First-principles data

crystal, space group, system, experimental value, method, remark, calculated bandgap [eV]
MgMoCu2, P4/mmm, -, -, HSE06 hybrid DFT, -, 0.0
GaIn4PAs4, Imm2, -2.4% uniaxial strain along [010], -, HSE06 hybrid DFT, -, 0.6
Ga2SiS, I-42d, -, -, DD-RSH-CAM, "doubtful: the step to a band edge, which was taken from another method's bands, may not hold here", 2.1
lanthanum niobate, I4_1/a, +3% uniaxial strain along [001], "unstrained LaNbO4 (monoclinic fergusonite, C2/c): band gap = 4.35 eV (powder, UV-vis diffuse reflectance)", HSE06 hybrid DFT, -, 5.8
ZnBeTe2, R3m, +1.5% biaxial strain in the (0001) plane, -, DFT-LDA, -, 1.8
hexagonal magnesium boron nitride, -, -0.75% biaxial strain in the (0001) plane, -, rev-vdW-DF2, -, 1.2
AlFe2Mn, Fm-3m, -, -, HSE06 hybrid DFT, not the ground state, 0.0
CaLaAsS, R3m, -, -, DFT-LDA, -, 0.4
SnHgYb, P6_3mc, -2% biaxial strain in the (0001) plane, -, HSE06 hybrid DFT, -, 0.0
AuCs5Br4, I4/mmm, -, -, r2SCAN meta-GGA, -, 3.1
ruthenium tetraphosphide, C222_1, -, "RuP4 (r, CdP4 type, P21/c): band gap = 0.38 eV (powder, 300 to 500 K, thermal gap, twice the resistivity activation energy, resistivity vs temperature)", HSE06 hybrid DFT, -, 1.5
Ga2PSb, R3m, +2.4% biaxial strain in the (0001) plane, -, r2SCAN+rVV10, -, 0.0
Al4TiSc, F-43m, -, -, MS1, -, 0.0
ZnZrMg, P4/nmm, +2.4% biaxial strain in the (001) plane, -, HSE12s, -, 0.0
Co2LaBSi, I4mm, -, -, DFT (PBEsol), -, 0.0
L12 Mn3Ge, Pm-3m, +1.2% uniaxial strain along [001], "unstrained Mn3Ge (phase not stated): band gap = 0 eV (a metal, no gap)", HSE06 hybrid DFT, -, 0.0
NiLa2Si, R3m, -, -, r2SCAN meta-GGA, -, 0.0
SnPb2CaTe4, P2/m, +2.4% uniaxial strain along [001], -, DD-r2SCANH, -, 0.9
silicon carbide, Cmmm, -0.8% biaxial strain in the (001) plane, "unstrained SiC (hexagonal, P63mc): band gap = 2.86 eV (single crystal)", r2SCAN+D3(BJ), -, 0.0
Pt2NbTaS6Se2, Cm, -1.5% biaxial strain in the (001) plane, -, r2SCAN+D3(BJ), -, 0.0
Rb2TeS2, Cmc2_1, +3% biaxial strain in the (001) plane, -, TASK, -, 1.9
Tl3AgP2Se2, P-4m2, on the lattice of AgIn3P2Se2, -, r2SCAN meta-GGA, -, 0.0
Cd3MgS2Se2, Fmm2, -, -, DSH, -, 2.8
Al5BN6, P31m, -, -, HSE06 hybrid DFT, -, 6.0
Rb2AcYTe3S, Pm, -, -, HSE06 hybrid DFT, -, 2.3
GaAuSe2, P4_2/m, -, -, DD-PBE0, -, 3.4
Ba2SeTe, R-3m, -, -, HSE06 hybrid DFT, -, 2.4
Cd2HgZnSe3S, Pmm2, +1.2% biaxial strain in the (001) plane, -, HSE06 hybrid DFT, -, 1.2
cyclohexasulfur (sulphur), -, at 2 GPa, "S (orthorhombic, Fddd) at ambient pressure: band gap = 2.6 eV", HISS, -, 3.6
cesium hexachloroantimonate(V), R-3, "+2.4% biaxial strain in the (0001) plane, other dimensions held", -, HSE06 hybrid DFT, -, 3.3
PtRh2Cu3, P3m1, -, -, r2SCAN meta-GGA, -, 0.0
CdBeGe2As4, I-4, -, -, r2SCAN meta-GGA, -, 0.6